At the DFT (PBEsol) level, cotunnite (lead chloride) [Pnma, no. 62] (at 8 GPa) (remark: without LO-TO splitting) shows a highest Γ-point phonon frequency of 257 cm^-1.

According to HSE06 hybrid DFT, SnGe2O6 [Ima2] (on the lattice of SnSi2O6) (remark: without LO-TO splitting) has a highest Γ-point phonon frequency of 1067 cm^-1.

According to BLYP+D3(BJ), CaO4Br2 [Ccce] (remark: without LO-TO splitting) has a highest Γ-point phonon frequency of 692 cm^-1.

According to HSE06 hybrid DFT, Cu3S4Sb [P-43m, no. 215] (remark: without LO-TO splitting) has a highest Γ-point phonon frequency of 335 cm^-1. As measured, Cu3S4Sb (I-42m) has a highest zone-centre phonon of 340 cm⁻¹ (nanostructure, micro-Raman).

According to r2SCAN meta-GGA, MoSi2-type PdTi2 (remark: without LO-TO splitting) has a highest Γ-point phonon frequency of 319 cm^-1.

According to r2SCAN meta-GGA, Ra2MgCaSe4 [P2/m] (remark: without LO-TO splitting) has a highest Γ-point phonon frequency of 213 cm^-1.

At the DFT-LDA level, AsBrTe [P3m1, no. 156] (remark: without LO-TO splitting) shows a highest Γ-point phonon frequency of 236 cm^-1.

At the r2SCAN meta-GGA level, MgCd2S3 [Cmc21] (remark: without LO-TO splitting) shows a highest Γ-point phonon frequency of 341 cm^-1.